Computed values

Ba2MnS3 (C222_1); r2SCAN meta-GGA; volume 27.9 Å³ per atom [observed: Ba2MnS3 (Pnma): volume = 27.35 Å³/atom (25 K, diffraction)]
Na11Ni4O19Te3 (P1); r2SCAN+U; density 4.57 g/cm³; energy above competing phases 31 meV/atom
cesium tetrachlorochromate(II) (Cs2CrCl4) (Cmce); r2SCAN+U+rVV10; spin polarisation of a current along its best direction 0.0 %; largest altermagnetic splitting 0.00 eV; mean altermagnetic splitting 0.000 eV; lead of the best altermagnetic order over the best other -71.0 meV per magnetic atom
AgLuTe2 (R-3m); HSE06 hybrid DFT; theoretical band gap 1.45 eV
Li2RhAs (P4/nmm); r2SCAN meta-GGA; volume 13.4 Å³ per atom
BiGaO3 (R3c); HSE06 hybrid DFT; theoretical least direct gap 4.57 eV; density 8.90 g/cm³; energy above competing phases 74 meV/atom
TlYbI3 (Cmcm); GGA-PBE; density 6.08 g/cm³; energy above competing phases 16 meV/atom; cohesive energy 2.70 eV/atom
Mn4Ni3Cu3Be2 (P-6m2); r2SCAN meta-GGA; density 7.16 g/cm³; cohesive energy 4.03 eV/atom; states at Fermi level 0.54 per eV per atom